Formula; Space group; System; observed; Theory; Remark; Atomic volume [A^3/atom]
Sr2TiRuO6; P4/mmm; +3.6% biaxial strain in the (100) plane; -; PET-OMat-S (machine-learned potential); -; 12.9
rocksalt OZn; Fm-3m, No. 225; +1% biaxial strain in the (111) plane; unstrained OZn (P63mc): volume 11.90 Å³/atom (293 K, diffraction); DFT-PBE; -; 10.3
GaAlNP; P3m1; -0.8% biaxial strain in the (0001) plane; -; DFT-PBE; -; 15.5
Br5KPb2; I4/mcm, No. 140; -; -; DFT-PBEsol; -; 31.4
CdO4S; I-4, No. 82; -; CdO4S (Pmn21): volume 12.12 Å³/atom (diffraction); TPSS; -; 19.0
AlInN6Sc4; C2/m, No. 12; -1% uniaxial strain along [010]; -; DFT-PBEsol; -; 10.9
Al4As4GaP; R3m, No. 160; +1% biaxial strain in the (0001) plane; -; PET-OMat-S+D3(BJ) (machine-learned potential); -; 22.6
In3GaTe4; I422; at 0.5 GPa; -; DFT (r2SCAN); -; 31.5
AgAuHg2; Fm-3m, No. 225; -; -; DFT-PBEsol; -; 18.9
Ti2CGe MAX phase; P63/mmc; -1.5% uniaxial strain along [0001]; -; DFT-PBEsol; -; 12.9
Au3CuSn4; P2/m; -; -; PET-OMat-S (machine-learned potential); -; 22.8
ScGaN2; I41/amd; -; -; DFT-PBE; -; 10.8
ordered Hf0.25Zr0.75O2; C222, No. 21; +1.5% biaxial strain in the (001) plane; -; MACE-MPA-0 (machine-learned potential); -; 15.0
InN4Sc2Y; I-4m2, No. 119; +1.2% biaxial strain in the (110) plane; -; PET-OMat-S (machine-learned potential); -; 13.0
NaCo3B; P6/mmm; -; -; DFT-PBE; -; 11.6
PtSTe; Cm; +3% uniaxial strain along [010]; -; DFT-PBEsol; -; 21.6
Bi-II; -; -; Bi (R-3m): volume 35.38 Å³/atom (diffraction); DFT (r2SCAN); -; 33.8
Pd3P; Pnma; +1.6% uniaxial strain along [010]; unstrained Pd3P (Pnma): volume 14.35 Å³/atom (diffraction); PET-OMAD-S (machine-learned potential); -; 14.3
fluorite-type PtSn2; Fm-3m, No. 225; -; volume 22.25 Å³/atom (diffraction); DFT-PBE; -; 23.5
AlGa2N3; Cmc21, No. 36; -0.8% biaxial strain in the (001) plane; -; MACE-MPA-0 (machine-learned potential); -; 11.2
Ge11Si3; Cm, No. 8; -; -; DFT-PBEsol; -; 22.1
Ge3PbSi2; C222, No. 21; -; -; DFT-PBE; -; 25.2
ordered Zr0.5Ti0.5O2; Cmmm, No. 65; +0.5% biaxial strain in the (001) plane; -; rigid-ion Morse (force field); -; 11.7
CaIn2O6Zr; R32, No. 155; -; -; DFT (r2SCAN); -; 13.1
NbPt3S6Se2; P2/m, No. 10; at 8 GPa; -; PBE+D3(BJ); -; 16.6
PbSb4Te7; P-3m1, No. 164; -; -; rVV10; -; 34.4
CdMnO6Ti2; R3, No. 146; +0.75% biaxial strain in the (0001) plane; -; MACE-MPA-0 (machine-learned potential); -; 11.9
FePd; Pm-3m, No. 221; -; -; DFT-PBEsol; not the ground state; 13.5
FeGeNi; P63/mmc, No. 194; -; -; DFT-PBE; -; 12.3
BrPW; P-6m2, No. 187; -; -; DFT (LDA); -; 17.5
beta-BeO; -; -; volume 6.97 Å³/atom (diffraction); DFT (r2SCAN); -; 7.1
O2RhS2Sr2; Imm2, No. 44; -; -; MACE-MPA-0 (machine-learned potential); doubtful: it relaxed to a cell whose proportions differ from the given one's by over 8%; 19.5